Mg2Ni3Si (R-3m): theory against experiment

Lattice constant c
- calculated, r²SCAN: 10.97 Å
- measured: 11.089 Å

Lattice constant a
- calculated, r²SCAN: 4.947 Å
- measured: 5.004 Å